With HSE06 hybrid DFT, we obtain for Ag₂Al₂TeSe₃ in C2 a ΔH_f of -0.7 eV per atom.

Calculations on K4Ni3O6 in C2/m (no spin) with r2SCAN+U yield a ΔH_f of -1.3 eV per atom.

Measurements on Na2Se2 (P63/mmc) find a formation enthalpy of -193.9 kJ/mol for NaSe, or -1.005 eV/atom (reaction calorimetry in liquid ammonia). With r2SCAN+rVV10, we obtain for Na₂Se₂ (disodium diselenide) in P6₃/mmc a ΔH_f of -1.0 eV per atom.

Calculations on BaY2F8 in C2/m with r2SCAN meta-GGA yield a ΔH_f of -4.4 eV per atom.

Calculations on LaRh₂GeP in P4/nmm with r2SCAN meta-GGA yield a ΔH_f of -1.1 eV per atom.

Calculations on Ba₃Mo₂O₈ in C2 with r2SCAN+U yield a ΔH_f of -2.6 eV per atom.

Calculations on LiTlIn₂ in Fm3̄m with r2SCAN+rVV10 yield a ΔH_f of 0.0 eV per atom.

Calculations on TiSnSi in C2/c with r2SCAN meta-GGA yield a ΔH_f of -0.2 eV per atom.

With r2SCAN meta-GGA, we obtain for PrNdCo₄ in Pmmm a ΔH_f of 0.0 eV per atom.

Calculations on Sn₂Sb₂Te₄S in P3̄m1 with HSE06 hybrid DFT yield a ΔH_f of -0.2 eV per atom.

Calculations on BaS3 in Aea2 with r2SCAN+rVV10 yield a ΔH_f of -1.3 eV per atom.

With HSE06 hybrid DFT, we obtain for La₃Mg₂TaO₉ in P2₁/c a ΔH_f of -3.3 eV per atom.

With r2SCAN meta-GGA, we obtain for BaSn2 in P-3m1 a ΔH_f of -0.7 eV per atom.

Calculations on NaFeAlH6 in P312 with r2SCAN+rVV10 yield a ΔH_f of -0.2 eV per atom.

Calculations on TiAl3-type TaGa₃ with vdW-DF-cx yield a ΔH_f of -0.2 eV per atom.

Calculations on ZrTi₄C₅ in I4/m (NSP calculation) with r2SCAN meta-GGA yield a ΔH_f of -0.9 eV per atom.

With r2SCAN+rVV10, we obtain for orthorhombic copper cadmium germanium sulfide a ΔH_f of -0.5 eV per atom.

Calculations on Tl2CdSnS4 in I-42m with r2SCAN+rVV10 yield a ΔH_f of -0.6 eV per atom.

With r2SCAN meta-GGA, we obtain for TlGaTe₂ (thallium gallium ditelluride) in I4/mcm a ΔH_f of -0.5 eV per atom.

With r2SCAN meta-GGA, we obtain for Y₂NiGe₆ in Amm2 a ΔH_f of -0.5 eV per atom.

With r2SCAN meta-GGA, we obtain for Ta2BS in P63/mmc a ΔH_f of -0.9 eV per atom.

With r2SCAN meta-GGA, we obtain for Sc₁₁Ge₁₀ in I4/mmm a ΔH_f of -0.9 eV per atom.

Calculations on LiBC₄N₄ (LiTCB) in P4̄3m with HSE06 hybrid DFT yield a ΔH_f of 0.0 eV per atom.

With r2SCAN meta-GGA, we obtain for Ca₃CdO₄ in Pm3̄m a ΔH_f of -2.7 eV per atom.

With r2SCAN meta-GGA, we obtain for Y₅Co₁₉P₁₂ in P6̄2m a ΔH_f of -0.8 eV per atom.

Calculations on Ti₃MoGa₂ in P3̄m1 with r2SCAN meta-GGA yield a ΔH_f of -0.5 eV per atom.

Experiment gives KVO3 (Pbcm) a formation enthalpy of -1170 kJ/mol (orthorhombic). With r2SCAN meta-GGA, we obtain for KVO₃ (potassium vanadium trioxide) in Pbcm a ΔH_f of -2.5 eV per atom.

Calculations on K₂BaCdP₂ in Pmc2₁ with r2SCAN meta-GGA yield a ΔH_f of -0.7 eV per atom.

With r2SCAN meta-GGA, we obtain for Na₄GeO₄ (sodium orthogermanate) in P1̄ a ΔH_f of -1.9 eV per atom.

Calculations on MgCo₂ in Fd3̄m with r2SCAN meta-GGA yield a ΔH_f of 0.0 eV per atom.

Calculations on Cs₂AgYBr₆ in I4/m with HSE06 hybrid DFT yield a ΔH_f of -1.8 eV per atom.

With r2SCAN meta-GGA, we obtain for Ba₅O(AsO₄)₃ in P6₃/m a ΔH_f of -2.4 eV per atom.